First-principles data

When MoVUO6 (space group Cm, #8) is calculated with DFT (PBEsol), the mean atomic volume is 12.4 Å^3/atom.
When Ga2Al2In2Te5Se (space group Cm, #8) is calculated with HSE06+D3, the mean atomic volume is 32.0 Å^3/atom.
When Ti4H3F5 (space group P-43m, #215) is calculated with DFT (PBEsol), the mean atomic volume is 9.5 Å^3/atom.
We ran r2SCAN meta-GGA on BSi2P (space group I-42d, #122) and found that its mean atomic volume is 15.2 Å^3/atom.
When Ga2CuSc2 (space group P4/mbm, #127) is calculated with r2SCAN meta-GGA, the mean atomic volume is 17.7 Å^3/atom.
We ran r2SCAN meta-GGA on Ta3TiRu4Ni4Pt4 (space group Immm) and found that its mean atomic volume is 14.0 Å^3/atom.
When Ba4P2O (space group Cmce, #64) is calculated with r2SCAN meta-GGA, the mean atomic volume is 31.9 Å^3/atom.
We ran DFT (PBEsol) on GdCuGa3 (space group I4mm) and found that its mean atomic volume is 17.5 Å^3/atom. When GdCuGa3 (I4mm) is measured, the volume is 17.87 Å³/atom (293 K, diffraction).
We ran DFT (PBEsol) on Rh6Ni5Pt3 (space group Amm2) and found that its mean atomic volume is 12.8 Å^3/atom.
We ran PET-MAD-S 1.6 (machine-learned potential) on In2Au4Ba3 (space group C2/m, #12) and found that its mean atomic volume is 29.2 Å^3/atom.
When ordered PbSi0.5Ge0.5O3 (space group Fm-3m, #225) is calculated with MACE-MPA-0 (machine-learned potential), the mean atomic volume is 11.4 Å^3/atom.
We ran PBEsol+D3 on MgBaSi (space group Pnma, #62) and found that its mean atomic volume is 26.4 Å^3/atom. When MgBaSi (P4/nmm) is measured, the volume is 27.88 Å³/atom (diffraction).
We ran optB88-vdW on Rb4CaCdSn2 (space group C2/m) and found that its mean atomic volume is 43.4 Å^3/atom.
When ordered InSn0.5Si0.5O3 (space group P31m, #157) is calculated with HSE06 hybrid DFT, the mean atomic volume is 15.4 Å^3/atom.
When NbTaN (space group Cm, #8) is calculated with DFT (PBEsol), the mean atomic volume is 13.1 Å^3/atom.
We ran r2SCAN meta-GGA on MnSb2 (space group Pa-3, #205) and found that its mean atomic volume is 24.2 Å^3/atom.
When TiZrGe (space group P-62m, #189) is calculated with SevenNet-l3i5 (machine-learned potential), the mean atomic volume is 18.7 Å^3/atom.
When WNb2Se2S4 (space group Cm, #8) is calculated with rVV10, the mean atomic volume is 20.8 Å^3/atom.
When BaN3Cl (space group P21/m) is calculated with PET-MAD-S 1.6 (machine-learned potential), the mean atomic volume is 19.4 Å^3/atom.
When W2VGeSi5 (space group I4mm, #107) is calculated with r2SCAN meta-GGA, the mean atomic volume is 13.4 Å^3/atom.
When ordered Ca4Mg1.5Zn1.5 (space group Amm2, #38) is calculated with MACE-MPA-0 (machine-learned potential), the mean atomic volume is 30.4 Å^3/atom.
When GeBiTe3 (space group P-31m, #162) is calculated with HSE06+D3(BJ), the mean atomic volume is 31.3 Å^3/atom.
We ran AM05 on CdCu2GeSe4 (space group Fmm2, #42) and found that its mean atomic volume is 22.9 Å^3/atom.
We ran HSE06 hybrid DFT on Mg2HgSe2Te (space group P3m1, #156) and found that its mean atomic volume is 29.4 Å^3/atom.
When SnZn6Sc6Si2 (space group C2/m, #12) is calculated with DFT (PBEsol), the mean atomic volume is 17.2 Å^3/atom.
We ran HSE06 hybrid DFT on RuCs2F2Br4 (space group I4/mmm, #139) and found that its mean atomic volume is 34.2 Å^3/atom.
When eta-Mn3N2 is calculated with SevenNet-0 (machine-learned potential) (remark: not the ground state), the mean atomic volume is 9.9 Å^3/atom.
When ScK2SbTe4 (space group P2/m, #10) is calculated with DFT (PBEsol), the mean atomic volume is 33.2 Å^3/atom.
We ran DFT (PBEsol) on Al4Ga2PdY (space group P4/mmm, #123) and found that its mean atomic volume is 18.1 Å^3/atom.
When Tl5Br4I (space group C2/m) is calculated with HSE06 hybrid DFT, the mean atomic volume is 39.8 Å^3/atom.
When monoclinic HfO2 (space group P21/c) is calculated with r2SCAN+D3(BJ), the mean atomic volume is 11.4 Å^3/atom. As measured, it has a volume of 11.53 Å³/atom (diffraction).
We ran r2SCAN meta-GGA on ordered Zr0.5Ti0.5O2 (space group Pmc2_1, #26) and found that its mean atomic volume is 13.0 Å^3/atom.